Computed values

* tetragonal Pb4Se5Sn (I4/mmm, No. 139), +1.6% biaxial strain in the (001) plane: PBEsol strain energy Es 6.071 meV atom⁻¹, mean in-plane stress (negative in compression) 2.110 GPa
* hexagonal LuS (P6_3/mmc, No. 194): r2SCAN V/N 19.7 Å³/atom; vs lab value: LuS (Fm-3m): volume = 19.21 Å³/atom (diffraction)
* M'-type LuO4Ta, +1.5% uniaxial strain along [010]: PBEsol V/N 11.9 Å³/atom; vs lab value: unstrained LuO4Ta (P2/c): volume = 11.92 Å³/atom (diffraction)
* monoclinic HfO2 (C2/m, No. 12), +0.8% biaxial strain in the (100) plane: GLLB-SC (remark: doubtful) direction-averaged hole mass mh (harmonic mean) 5.609 mₑ
* cristobalite-type BPO4 (I-4), +0.5% uniaxial strain along [100]: PBE V/N 11.1 Å³/atom; vs lab value: unstrained BPO4 (I-4): volume = 10.38 Å³/atom (diffraction)
* Sn4S7Se (R3m), -0.75% uniaxial strain along [1-100]: PET-MAD-S 1.6 (machine-learned potential) V/N 23.9 Å³/atom
* fluorite-type Al2Pt (Fm-3m, No. 225), -1% biaxial strain in the (001) plane: RPBE V/N 17.9 Å³/atom; vs lab value: unstrained Al2Pt (Fm-3m): volume = 17.20 Å³/atom (diffraction)
* rhombohedral Al3BiO6 (R3, No. 146): BLYP E_form -2.52 eV atom⁻¹
* vacancy-ordered double perovskite Br6K2Sn (Fm-3m, No. 225), -1.5% biaxial strain in the (110) plane: PET-MAD-S 1.6 (machine-learned potential) lowest zone-center optical phonon frequency (negative if imaginary) -32.87 cm^-1
* Ge4WSnO8 (P2/m): MACE-MPA-0 (machine-learned potential) (remark: doubtful: it relaxed to a cell whose proportions differ from the given one's by over 8%) bulk modulus B0 69 GPa
* Ir2NiCuAl4 (Cmmm), -1.2% uniaxial strain along [010]: PET-OMat-S (machine-learned potential) V/N 13.2 Å³/atom
* HfSnGe4Si2O16 (C2/m): PBEsol electron effective mass 0.31 mₑ
* tetragonal CdCu2S4Ti (I-42m, No. 121), -2.25% biaxial strain in the (110) plane, other dimensions held: PET-MAD-S 1.6 (machine-learned potential) (remark: without LO-TO splitting) highest Γ-point phonon frequency 423 cm^-1
* tetragonal Ba2CdS6Te (I4/m, No. 87), at 1.5 GPa: PBEsol volume change -2.924 %
* Al3NAsSb (P3m1): PET-OMat-S (machine-learned potential) V/N 20.5 Å³/atom
* tetragonal O6SnSr2Ti (P4/mmm, No. 123), at 2.5 GPa: MACE-MPA-0 (machine-learned potential) V/N 12.8 Å³/atom
* orthorhombic ordered Sn0.5Ge0.5 (Pmma, No. 51), -1.6% uniaxial strain along [100]: PET-OMAD-S (machine-learned potential) strain energy Es 1.323 meV atom⁻¹, uniaxial stress σ (positive in tension) -0.910 GPa
* trigonal CaCd2O4Zn (P3m1, No. 156): HSE06@PBE calculated E_gap 1.77 eV
* tetragonal ordered BaZr0.5Ti0.5O3 (P4/mmm, No. 123), +2% uniaxial strain along [001], other dimensions held: PBE calculated minimum direct band gap 2.229 eV
* BAlN2 (P3m1): GW (G₀W₀@PBE) calculated minimum direct band gap 6.470 eV
* orthorhombic CoF4Ni (Cmmm, No. 65), +1.2% biaxial strain in the (001) plane: mBJ magnetic moment 0.17 μ_B/atom
* tetragonal NaNbO2S (P4/mmm, No. 123): PBEsol (remark: doubtful) direction-averaged hole mass mh (harmonic mean) 0.410 mₑ
* GaAl2Sb3 (P3m1): PBE V/N 30.3 Å³/atom
* Al5P4Sb (I-4): PET-OMat-S (machine-learned potential) V/N 22.4 Å³/atom
* tetragonal BCFeY (P4mm, No. 99): PBEsol V/N 11.9 Å³/atom
* α-Ga2O3 (R-3c), +1% uniaxial strain along [0001]: PET-OMAD-S (machine-learned potential) V/N 9.8 Å³/atom; vs lab value: unstrained Ga2O3 (C2/m): volume = 10.44 Å³/atom (273 K, diffraction)
* tetragonal GeMgO3 (P4mm, No. 99): LDA (remark: doubtful) direction-averaged hole mass mh (harmonic mean) 1.143 mₑ
* tetragonal AgF4NaNi (I4mm, No. 107): PBEsol E_form -1.65 eV atom⁻¹
* SnPd4Te5Se5 (P3m1): rev-vdW-DF2 DOS within ~0.4 eV of EF 0.494 states/eV per atom
* tetragonal HfN2OTi2 (I4mm, No. 107): PBE V/N 10.6 Å³/atom
* FeMgO2 (C2/m): PBEsol (remark: not the ground state) E_form -1.81 eV atom⁻¹
* tetragonal AsFeLi (P4/nmm, No. 129): SevenNet-l3i5 (machine-learned potential) (remark: doubtful: it relaxed to a cell whose proportions differ from the given one's by over 8%) V/N 15.1 Å³/atom; vs lab value: volume = 14.94 Å³/atom (100 K, diffraction)